Compound	Symmetry	System	Functional	Remark	Result	observed
Zr2Sn3Al3	P-4m2	-	LDA	-	formation energy from the elements -0.26 eV/atom	-
orthorhombic NbWHf2O8	No. 71	-	MACE-MPA-0 (machine-learned potential)	-	lowest Γ-point phonon frequency excluding acoustic modes (imaginary reported as negative) 68.87 cm^-1	-
monoclinic Zn2SiGeP4	No. 7	+2.4% biaxial strain in the (010) plane	PBEsol	-	E_strain 12.33 meV atom⁻¹; ⟨σ_∥⟩ (tension positive) 4.190 GPa	-
hexagonal ReTe2	No. 194	-	r2SCAN	doubtful: it includes the strain energy of another functional's geometry	formation energy from the elements 0.14 eV/atom	-
TiSiO4	P2	-	rigid-ion Morse (force field)	-	lowest Γ-point phonon frequency excluding acoustic modes (imaginary reported as negative) 32.12 cm^-1	-
calcite-type GaBO3	No. 167	-1.2% biaxial strain in the (0001) plane	r2SCAN	-	V/N 8.5 Å³ per atom	unstrained GaBO3 (R-3c): volume 8.53 Å³/atom (100 K, diffraction)
orthorhombic Ti2V2Si3Ge	No. 47	-	PBE	-	formation energy from the elements -0.37 eV/atom	-
tetragonal TlAlSe2	No. 140	+0.75% biaxial strain in the (100) plane	mBJ	-	calculated E_g 1.06 eV	-